Simulation summary

Compound, Space group, Case, Method, Remark, Electron affinity [eV], experimental value
ordered Mg0.5Cd0.5Te, P3m1, "(11-20) surface plane, slab thickness = 6.9 Å", LDA, -, 3.72, -
SrH2, -, "(001)-cut slab, around 14 angstroms thick, outermost hydrogen swapped out for bromine", r²SCAN+D4, -, 2.44, -
GeZrO4, P21/m, "(010) surface plane, slab thickness = 7.4 Å", GGA-PBE, -, 3.76, -
GaP, -, "(110) surface plane, slab thickness = 9.7 Å", PBE0@PBE, -, 3.78, "electron affinity = 3.74 eV ((110) face, photoemission ionisation energy less the band gap)"
skippenite (Bi2Se2Te), -, "two-dimensional structure, 2L", PBE+D3(BJ), -, 4.78, -
clausthalite (PbSe), -, "(001) surface plane, slab thickness = 9.2 Å", HSE03, -, 3.54, PbSe (Fm-3m): electron affinity = 4.2 eV
WSeTe, -, sheet, HSEsol, doubtful, 3.73, -
Bi2O2Se, I4/mmm, "(101) surface plane, slab thickness = 11.1 Å", HSE06+D3(BJ), -, 2.96, -
Ga5AlN6, P31m, "(10-10) surface, 4.8 Å film", PBEsol+D3(BJ), -, 4.06, -
beta-Sn3N4, -, "(0001) surface plane, slab thickness = 3.4 Å", RPBE, -, 4.36, -
ordered PbS0.5Se0.5, R-3m, "(11-20) surface plane, slab thickness = 10.8 Å", SCAN, -, 4.38, -
ScGdO3, Pnma, "(001) surface plane, slab thickness = 8.2 Å", GGA-PBEsol, -, 2.84, -
fluorite-type SrF2, -, "(311) surface plane, slab thickness = 10.6 Å", LDA, -, 1.88, -
Ga4AlP5, I-4m2, "(100) surface, 7.7 Å film", PBE+D3(BJ), -, 4.19, -
rock-salt PbTe, -, "(001) surface plane, slab thickness = 12.9 Å", LAK, "doubtful: the k-points may have missed a band edge, or a crossing of bands", 3.10, PbTe (Fm-3m): electron affinity = 4.6 eV
BeSnAs2, R3m, "(11-20) surface, 6.0 Å film", BLYP+D3(BJ), -, 4.58, -